## hcp Zn
r2SCAN results
mean atomic volume: 14 Å³ per atom
experiment: volume 15.21 Å³/atom (diffraction)

## ZnO (space group F-43m), -1% biaxial strain in the (001) plane
PBEsol results
mean atomic volume: 12 Å³ per atom
experiment: unstrained ZnO (P63mc): volume 11.90 Å³/atom (298 K, diffraction)